Formula & Symmetry & Functional & Remark & Result & experiment \\
\hline
CuMnAsO4 & Cmcm & r²SCAN+U & - & shear modulus G 44 GPa; elastic modulus (E) 118 GPa & - \\
SrRuO5 & P6422 & r²SCAN+U & the magnetic order is undecided & maximum on-site magnetic moment 0.81 μB; magnetisation μ$_{0M}$ 0.03 T; energy by which FM order is favored over the best competing order -7 meV per magnetic atom & - \\
BaO$_{6}$W$_{2}$ & #12 & r²SCAN+U, by a search for non-collinear orders & - & M$_{tot}$ (noncollinear) 2.00 μB per formula unit & - \\
AsCoNi & #63 & r2SCAN & - & magnetic moment per atom 0.00 μ_B/atom & - \\
CeO$_{4}$V & #12 & r2SCAN & - & shear modulus G 28 GPa; elastic modulus (E) 67 GPa & - \\
SiSn$_{5}$ & #166 & r2SCAN & - & magnetic moment per atom 0.00 μ_B/atom & - \\
O$_{4}$Zn$_{2}$Zr & #91 & r2SCAN & - & mass density 5.74 g/cm^3; decomposition energy ΔE$_{d}$ (compound minus competing phases) 92 meV/atom; E$_{coh}$ 5.30 eV per atom & - \\
CoIr$_{2}$O$_{4}$ & #227 & r²SCAN+U & - & bulk modulus K 197 GPa & - \\
Bi$_{2}$Mg$_{10}$Te$_{7}$ & #5 & r²SCAN+rVV10 & - & shear modulus G 14 GPa; elastic modulus (E) 37 GPa & - \\
Fe$_{2}$MgSr & #71 & r2SCAN & - & mass density 3.61 g/cm^3; decomposition energy ΔE$_{d}$ (compound minus competing phases) 214 meV/atom; E$_{coh}$ 3.04 eV per atom; DOS at E$_{F}$ 0.68 per eV per atom & - \\
Hf$_{2}$NiO$_{6}$Sr & #6 & r²SCAN+U & - & magnetic moment per atom 0.00 μ_B/atom & - \\
Cu$_{2}$LuO$_{4}$ & #88 & r²SCAN+U & - & formation energy -1.91 eV per atom & - \\
AgAsSe$_{2}$ & #166 & r2SCAN & - & cell volume per atom 21.4 Å3/atom & volume = 22.54 Å³/atom (diffraction) \\
AlCuTe$_{4}$Zn$_{2}$ & #121 & HSE06 & - & theoretical energy band gap 2.26 eV & - \\
AuGa$_{2}$InO$_{6}$ & #65 & r2SCAN & - & formation energy -1.54 eV per atom & - \\
Ga$_{2}$NbO$_{5}$ & #2 & r2SCAN & - & formation energy -2.25 eV per atom & - \\
Fe$_{5}$V$_{3}$Zn$_{2}$ & #123 & r2SCAN & - & cell volume per atom 12.8 Å3/atom & - \\
Ir3O7 & C2/c & r²SCAN+rVV10 & - & mass density 10.92 g/cm^3; E$_{coh}$ 5.12 eV per atom; DOS at E$_{F}$ 0.522 per eV per atom & - \\
gamma-In$_{2}$Se$_{3}$ (10$\bar{1}$1) & #169 & r²SCAN+rVV10 & - & surface energy 0.47 J/m² & - \\
Co$_{2}$NiO$_{6}$Sn & #146 & r²SCAN+U+rVV10 & - & theoretical minimum direct energy gap 2.58 eV & - \\
Ge$_{5}$Pt$_{5}$Ta$_{4}$ & #9 & r2SCAN & - & magnetic moment per atom 0.00 μ_B/atom & - \\
CuFeHf$_{2}$O$_{6}$ & #2 & r²SCAN+U & - & maximum on-site magnetic moment 3.96 μB; magnetisation μ$_{0M}$ 0.00 T; energy by which FM order is favored over the best competing order -25 meV per magnetic atom & - \\
Ba2YGaTe5 & Cmc21 & G0W0 with the Wannier-Mott model (from r²SCAN) & with the binding by the Wannier-Mott model & theoretical optical band gap (G0W0-BSE) 1.52 eV; G0W0-BSE energy of the first direct exciton 1.52 eV & band gap = 1.08 eV (powder, diffuse reflectance) \\
B$_{8}$H$_{6}$Mg (001) & #12 & r2SCAN & - & surface energy 0.24 J/m² & - \\
LuMn$_{4}$Si$_{3}$ & #63 & r2SCAN & - & mass density 7.14 g/cm^3; decomposition energy ΔE$_{d}$ (compound minus competing phases) 93 meV/atom; E$_{coh}$ 4.33 eV per atom; DOS at E$_{F}$ 0.47 per eV per atom & - \\
Y4TiSb5 & P-3m1 & r²SCAN+rVV10 & the magnetic order is undecided & maximum on-site magnetic moment 0.77 μB; magnetisation μ$_{0M}$ 0.04 T; magnitude of the spin polarisation P at the Fermi energy 7 %; energy by which FM order is favored over the best competing order 2 meV per magnetic atom & - \\
NbO$_{5}$P (10$\bar{1}$) & #5 & r2SCAN & - & surface energy 0.71 J/m² & - \\
B$_{2}$MoO$_{6}$ & #5 & r2SCAN & - & shear modulus G 21 GPa; elastic modulus (E) 50 GPa & - \\
Ba$_{5}$Pb$_{2}$Te$_{4}$ & #166 & HSE06 with spin-orbit coupling & - & theoretical energy band gap 0.30 eV & - \\
Sr2Fe3As2O2 & I4/mmm & r2SCAN & - & maximum on-site magnetic moment 3.32 μB; magnetisation μ$_{0M}$ 0.00 T; energy by which FM order is favored over the best competing order -210.5 meV per magnetic atom & - \\
HfFe2Pt5 & I4/mmm & r2SCAN & - & formation energy -0.71 eV per atom & - \\
CaTiF6 & Fm-3m & r2SCAN & - & magnetic moment per atom 0.00 μ_B/atom & - \\